First-principles data

LiAuCl2 (P6_3/mmc) by DFT-HSE06 -> theoretical least direct gap 4.40 eV
ZrOF2 (P4/mmm) by DFT-HSE06 -> theoretical least direct gap 4.97 eV
RbBe2F5 (P31m) by r2SCAN+rVV10 -> theoretical least direct gap 7.78 eV
TlBiP2S6 (P2_1) by DFT-HSE06 -> theoretical least direct gap 2.72 eV [measured: band gap 1.81 eV (optical)]
calcium metaborate (C2) by DFT-HSE06 -> theoretical least direct gap 8.21 eV
Ti2RuO6 (P4_2/mnm) by r2SCAN+U -> theoretical least direct gap 0.65 eV
Na9W2N7 (R3) by DFT-HSE06 -> theoretical least direct gap 1.94 eV
BrCl (Pbam) by DFT-HSE06 -> theoretical least direct gap 2.79 eV
CHBr3 (P-3) by DFT-HSE06 -> theoretical least direct gap 4.83 eV
Tl3BiS3 (R3m) by DFT-HSE06 -> theoretical least direct gap 1.71 eV
CaMg2(SO4)3 (P6_3/m) by DFT-r2SCAN -> theoretical least direct gap 6.71 eV
palladium difluoride (I4_1/amd) by DFT-r2SCAN -> theoretical least direct gap 1.95 eV
trifluorosilane (Cmc2_1) by DFT-HSE06 -> theoretical least direct gap 10.02 eV
Li5PrO4 (I-4) by DFT-HSE06 (remark: 4f levels left out) -> theoretical least direct gap 4.37 eV
Ba2OSe (P4/nmm) by DFT-HSE06 -> theoretical least direct gap 3.03 eV
MgBeSiC2 (P3m1) by HSEsol -> theoretical least direct gap 4.03 eV, density 3.04 g/cm³, energy above competing phases 77 meV/atom
LiBa2InS4 (I-4) by DFT-HSE06 -> theoretical least direct gap 3.31 eV [measured: LiBa2InS4 (P21/c): band gap 3.05 eV (diffuse reflectance)]
Pt4Se3Cl2 (C2/c) by DFT-HSE06 -> theoretical least direct gap 1.61 eV
(C4H6O4)(Br2) (P-1) by r2SCAN+D4 -> theoretical least direct gap 2.66 eV
molybdenum dinitride (P-6m2) by DFT-HSE06 -> theoretical least direct gap 1.76 eV
rock-salt silver monobromide (Fm-3m) by DFT-HSE06 -> theoretical least direct gap 3.77 eV [measured: AgBr (phase not stated): smallest direct gap 4.44 eV (4.2 K, exciton peak plus binding energy, optical absorption)]
CaHgO2 (R-3m) by DFT-HSE06 -> theoretical least direct gap 4.25 eV
Rb3Mn2Fe2S6 (C2/m) by DFT-r2SCAN -> theoretical least direct gap 1.36 eV
KCrBr2F2 (P-62m) by r2SCAN+U -> theoretical least direct gap 2.29 eV